Computed values

MgZnS2 in P-4m2 by GW (G0W0@PBE) -> calculated lowest direct band-gap energy E$_{dir}$ 4.002 eV
rhombohedral AlGaO$_{3}$ in R3c by HSE06@PBE -> calculated lowest direct band-gap energy E$_{dir}$ 6.074 eV; vs experiment: AlGaO3 (alloy, R-3c): band gap = 6.45 eV (film, XPS energy-loss onset)